{"formula": "Hf2Mo2CN", "sg": "Cmmm", "case": "in the unit cell of Ti2Mo2CN", "xc": "PW91", "DOS within ~0.2 eV of EF [states/eV per atom]": 0.590}
{"formula": "B2 CuPd", "xc": "AM05", "remark": "doubtful", "DOS within ~0.2 eV of EF [states/eV per atom]": 0.653}
{"formula": "Co2AgCu2", "sg": "R-3m", "case": "(0001) plane strained biaxially by +2.4%", "xc": "DFT-LDA", "DOS within ~0.2 eV of EF [states/eV per atom]": 0.654, "spin polarization P close to the Fermi level [%]": -50.15, "maximum spin magnetic moment on a single atom [μ_B]": 1.674}
{"formula": "GaInPSb", "sg": "C2/m", "case": "on the lattice of GaInAsSb", "xc": "DFT-LDA", "DOS within ~0.2 eV of EF [states/eV per atom]": 0.379, "mean Fermi velocity ⟨vF⟩ [10⁵ m/s]": 10.15}
{"formula": "TiPtSiGe", "sg": "Pmc21", "case": "(001) plane strained biaxially by +4.5%", "xc": "GGA-PBEsol", "remark": "doubtful: it relaxed to a cell whose proportions differ from the given one's by over 8%", "DOS within ~0.2 eV of EF [states/eV per atom]": 0.652, "strain energy Es [meV per atom]": 26.36, "mean in-plane stress σ∥ (positive = tensile) [GPa]": 5.410}
{"formula": "RhTe", "sg": "P63/mmc", "xc": "GGA-PBEsol", "DOS within ~0.2 eV of EF [states/eV per atom]": 0.611, "Hill shear modulus [GPa]": 39.52, "Hill-averaged Young's modulus [GPa]": 108.7, "elastic stiffness coefficient c11 [GPa]": 195.9, "elastic stiffness coefficient c12 [GPa]": 127.1, "elastic stiffness coefficient c13 [GPa]": 106.5}
{"formula": "Cu3NiAl4", "sg": "R3", "xc": "r2SCAN+rVV10", "DOS within ~0.2 eV of EF [states/eV per atom]": 0.225}
{"formula": "Zr2Pd3AlCl2", "sg": "I-4m2", "case": "at a pressure of 0.5 GPa", "xc": "r2SCAN+D3(BJ)-ATM", "DOS within ~0.2 eV of EF [states/eV per atom]": 0.466}
{"formula": "ordered CoNiSi0.5Ge1.5", "sg": "Pm", "case": "[010] axis strained uniaxially by -1%", "xc": "GGA-PBE", "DOS within ~0.2 eV of EF [states/eV per atom]": 0.381}
{"formula": "NbRh", "sg": "P4/mmm", "xc": "optB88-vdW", "DOS within ~0.2 eV of EF [states/eV per atom]": 0.860, "mean Fermi velocity ⟨vF⟩ [10⁵ m/s]": 5.955}
{"formula": "La3YC", "sg": "Pm-3m", "xc": "GGA-PBE", "DOS within ~0.2 eV of EF [states/eV per atom]": 1.599}
{"formula": "SnSi4", "sg": "R-3m", "case": "on the lattice of GeSi4", "xc": "DFT-LDA", "DOS within ~0.2 eV of EF [states/eV per atom]": 0.079}
{"formula": "Ta4Nb2N3", "sg": "Cm", "xc": "GGA-PBE", "DOS within ~0.2 eV of EF [states/eV per atom]": 0.370}
{"formula": "CePdGa6", "sg": "P4/mmm", "xc": "GGA-PBE", "remark": "doubtful: the average over energy may be far from the value at the Fermi level itself, and can even change the other way", "DOS within ~0.2 eV of EF [states/eV per atom]": 0.633}
{"formula": "FeGe2SeTe2", "sg": "P3m1", "xc": "GGA-PBEsol", "remark": "not the ground state", "DOS within ~0.2 eV of EF [states/eV per atom]": 0.950, "spin polarization P close to the Fermi level [%]": -61.23, "maximum spin magnetic moment on a single atom [μ_B]": 2.848}
{"formula": "CoPd3", "sg": "P63/mmc", "case": "at a pressure of 4 GPa", "xc": "r²SCAN", "DOS within ~0.2 eV of EF [states/eV per atom]": 1.027, "spin polarization P close to the Fermi level [%]": -74.37, "maximum spin magnetic moment on a single atom [μ_B]": 2.264, "measured": "CoPd3 (phase not stated) at ambient pressure: ordered moment = 2 μB (for Co, neutron diffraction)"}
{"formula": "GeSiCSn", "sg": "P3m1", "xc": "GGA-PBE", "DOS within ~0.2 eV of EF [states/eV per atom]": 0.062}
{"formula": "Li2Cu2MoS4", "sg": "I-42m", "xc": "GGA-PBEsol", "DOS within ~0.2 eV of EF [states/eV per atom]": 0.421, "spin polarization P close to the Fermi level [%]": 65.63, "maximum spin magnetic moment on a single atom [μ_B]": 1.176}
{"formula": "hexagonal close-packed Ru", "xc": "GGA-PBE", "DOS within ~0.2 eV of EF [states/eV per atom]": 0.811, "mean Fermi velocity ⟨vF⟩ [10⁵ m/s]": 6.702}
{"formula": "L12 TaCo3", "sg": "Pm-3m", "xc": "GGA-PBE", "DOS within ~0.2 eV of EF [states/eV per atom]": 0.930, "mean Fermi velocity ⟨vF⟩ [10⁵ m/s]": 2.597, "directionally averaged bare plasma frequency [eV]": 4.264, "ρ0λ averaged over transport directions [10⁻¹⁶ Ω m²]": 10.17}
{"formula": "MoNbAg2Al4", "sg": "Pmm2", "case": "(100) plane strained biaxially by -2.4%", "xc": "GGA-PBEsol", "DOS within ~0.2 eV of EF [states/eV per atom]": 0.616, "strain energy Es [meV per atom]": 8.776, "mean in-plane stress σ∥ (positive = tensile) [GPa]": -3.779}
{"formula": "Al2In2N3As", "sg": "P3m1", "xc": "DFT-LDA", "DOS within ~0.2 eV of EF [states/eV per atom]": 0.100}
{"formula": "Hf4TiC2N3", "sg": "R3m", "case": "[0001] axis strained uniaxially by -0.75%", "xc": "GGA-PBEsol", "DOS within ~0.2 eV of EF [states/eV per atom]": 0.247, "strain energy Es [meV per atom]": 0.844, "uniaxial tensile stress (negative in compression) [GPa]": -3.202}
{"formula": "NiAs-type MoN", "sg": "P63/mmc", "case": "[0001] axis strained uniaxially by -1.5%", "xc": "GGA-PBE", "DOS within ~0.2 eV of EF [states/eV per atom]": 0.473, "mean Fermi velocity ⟨vF⟩ [10⁵ m/s]": 6.904, "strain energy Es [meV per atom]": 4.754, "uniaxial tensile stress (negative in compression) [GPa]": -9.953}
{"formula": "CaCu5-type LaCo5", "sg": "P6/mmm", "case": "-0.75% biaxial strain in the (0001) plane", "xc": "GGA-PBE", "DOS within ~0.2 eV of EF [states/eV per atom]": 1.647, "spin polarization P close to the Fermi level [%]": -80.93, "maximum spin magnetic moment on a single atom [μ_B]": 1.483, "strain energy Es [meV per atom]": 0.778, "mean in-plane stress σ∥ (positive = tensile) [GPa]": -1.220, "measured": "unstrained LaCo5 (P6/mmm): ordered moment = 1.76 μB (for Co, 293 K, time-of-flight neutron powder diffraction)"}
{"formula": "CuAl3", "sg": "P63/mmc", "xc": "GGA-PBE", "DOS within ~0.2 eV of EF [states/eV per atom]": 0.424}
{"formula": "MnP-type ZrTe", "case": "[100] axis strained uniaxially by -0.5%", "xc": "GGA-PBE", "DOS within ~0.2 eV of EF [states/eV per atom]": 0.417, "strain energy Es [meV per atom]": 0.179, "uniaxial tensile stress (negative in compression) [GPa]": -0.325}
{"formula": "WRu", "sg": "P4/mmm", "xc": "revPBE+SOC", "DOS within ~0.2 eV of EF [states/eV per atom]": 1.010, "mean Fermi velocity ⟨vF⟩ [10⁵ m/s]": 5.778}
{"formula": "PtNiSi2", "sg": "Pmn21", "case": "[010] axis strained uniaxially by -0.75%", "xc": "GGA-PBE", "DOS within ~0.2 eV of EF [states/eV per atom]": 0.271}
{"formula": "Y2FeAlO6", "sg": "Fm-3m", "case": "at a pressure of 5 GPa", "xc": "LAK", "DOS within ~0.2 eV of EF [states/eV per atom]": 0.411, "spin polarization P close to the Fermi level [%]": -100, "maximum spin magnetic moment on a single atom [μ_B]": 0.882}
{"formula": "CsMn2B2", "sg": "I4/mmm", "xc": "GGA-PBE", "DOS within ~0.2 eV of EF [states/eV per atom]": 0.376, "spin polarization P close to the Fermi level [%]": -16.33, "maximum spin magnetic moment on a single atom [μ_B]": 1.920}
{"formula": "HfCoGe2Si2", "sg": "R3m", "case": "(11-20) plane strained biaxially by -1%", "xc": "GGA-PBE", "DOS within ~0.2 eV of EF [states/eV per atom]": 0.281, "strain energy Es [meV per atom]": 2.478, "mean in-plane stress σ∥ (positive = tensile) [GPa]": -2.390}